First-principles data

When MgSnSSe (R3m, no. 160) is calculated with mBJ, the calculated smallest valence-to-conduction band gap at the same k-point is 1.306 eV.

We ran DFT (PBEsol) on FeMn3Zn4 (P4/mmm) (+1% biaxial strain in the (001) plane) and found that its magnetic moment per atom is 1.31 μB/atom.

We ran DFT (PBE) on Nb4AlC3 (P63/mmc, no. 194) and found that its formation energy is -0.63 eV per atom.

When HfCl4 (P2/c, no. 13) (-3% strain applied along the [001] axis) is calculated with HSE06@PBE, the calculated bandgap energy is 5.53 eV.

We ran DFT (r2SCAN) on Li2ThN2 (P-3) (at 9 GPa) and found that its min. optical phonon freq. at Γ (imag. as negative) is 23.74 cm⁻¹, its ε_∞ (isotropic average) is 6.361, its mean long-wavelength refractive index is 2.522 and its optical anisotropy Δn (n_e − n_o) is -0.367.

We ran DFT (PBEsol) on Pb2SnSeTe2 (Cm, no. 8) (-0.75% (100) biaxial strain) and found that its mean atomic volume is 30.7 Å3/atom.

When Ge6O (P-31c, no. 163) is calculated with MACE-MPA-0 (machine-learned potential), the mean atomic volume is 17.9 Å3/atom.

When Bi2AuCuS4 (Pm) is calculated with PBE0 (remark: doubtful: the step to a band edge, which was taken from another method's bands, may not hold here), the calculated smallest valence-to-conduction band gap at the same k-point is 1.472 eV.

When Fe5CoS6 (P-3m1, no. 164) (same cell size and shape as Fe5CoSe6) is calculated with DFT (PBEsol), the magnetic moment per atom is 1.39 μB/atom.

When SrCaAsI (Pmm2, no. 25) is calculated with PET-OMat-S (machine-learned potential), the formation energy is -1.17 eV per atom.

We ran HSE06@PBE on PdF2-type MgF2 and found that its calculated bandgap energy is 9.00 eV. Experimentally, MgF2 (P42/mnm) has a band gap of 12.4 eV (reflectance).

When CdSnS2 (R3m, no. 160) is calculated with AM05, the orientationally averaged effective hole mass (harmonic average) is 0.784 m₀.